DFT results

| Compound | Space group | experiment | Functional | V/N [Å³ per atom] |
|---|---|---|---|---|
| rutile SnO2 | P42/mnm | volume 11.92 Å³/atom (diffraction) | hybrid DFT (HSE06) | 12.0 |
| La2GaGe | Fm-3m, #225 | - | MS2 | 25.8 |